Within hybrid DFT (HSE06), CeZr2GeO8 (space group I-42m) is found to have a calculated direct gap E_g^dir of 3.51 eV.
Within hybrid DFT (HSE06), Sn3As4 (space group P-43m, cubic) is found to have a calculated direct gap E_g^dir of 1.20 eV.
Within hybrid DFT (HSE06), TcGa2Sn (space group P-42_1m, tetragonal) is found to have a calculated direct gap E_g^dir of 0.71 eV.
Within hybrid DFT (HSE06), Ba4Mg2B3C9O15N9 (space group P1, triclinic) is found to have a calculated direct gap E_g^dir of 5.81 eV, a calculated SOC-corrected band gap of 5.81 eV, a density of 3.78 g/cm3 and a formation energy with respect to competing phases of 25 meV atom⁻¹.
NH4AlGeO4 (space group Cc) was studied in hybrid DFT (HSE06), where its calculated direct gap E_g^dir equals 5.79 eV.
Within hybrid DFT (HSE06), CsTmCoS3 (space group Cmcm, orthorhombic) (remark: 4f levels left out) is found to have a calculated direct gap E_g^dir of 2.54 eV and a calculated SOC-corrected band gap of 2.49 eV.
Ag2In2TeSe3 (space group C2, monoclinic) was studied in hybrid DFT (HSE06), where its calculated direct gap E_g^dir equals 0.93 eV.
Sr2HgSn (space group Fm-3m, cubic) was studied in hybrid DFT (HSE06), where its calculated direct gap E_g^dir equals 0.57 eV.
Within hybrid DFT (HSE06), BiSnTe4 (space group P-3m1, trigonal) is found to have a calculated direct gap E_g^dir of 0.48 eV.
zinc-blende indium arsenide was studied in hybrid DFT (HSE06), where its calculated direct gap E_g^dir equals 0.43 eV. In experiments on it, the band gap is 0.41 eV (0 K, zero-temperature Varshni value quoted from the literature).
Within hybrid DFT (HSE06), barium tellurite (space group R-3, rhombohedral) is found to have a calculated direct gap E_g^dir of 5.46 eV, a calculated SOC-corrected band gap of 5.26 eV, a density of 4.91 g/cm3 and a formation energy with respect to competing phases of 67 meV atom⁻¹. In experiments on BaTeO3 (P21/m), the smallest direct gap is 3.8 eV (powder, diffuse reflectance) and the band gap is 3.7 eV (powder, diffuse reflectance).
perovskite sodium magnesium hydride was studied in HSE06+D3, where its calculated direct gap E_g^dir equals 5.45 eV and its density equals 1.60 g/cm3.
Within hybrid DFT (HSE06), Hg2SiSe4 (space group Pc, monoclinic) is found to have a calculated direct gap E_g^dir of 1.69 eV.
B2AsP (space group P-42c) was studied in hybrid DFT (HSE06), where its calculated direct gap E_g^dir equals 1.93 eV, its calculated SOC-corrected band gap equals 1.79 eV, its density equals 4.22 g/cm3 and its formation energy with respect to competing phases equals 22 meV atom⁻¹.
Sb4B2O9 (space group Pmmn) was studied in hybrid DFT (HSE06), where its calculated direct gap E_g^dir equals 4.30 eV, its calculated SOC-corrected band gap equals 4.11 eV, its density equals 3.22 g/cm3 and its formation energy with respect to competing phases equals 13 meV atom⁻¹.
Within hybrid DFT (HSE06), Y3Ag3Sb4 (space group I-43d) is found to have a calculated direct gap E_g^dir of 1.08 eV.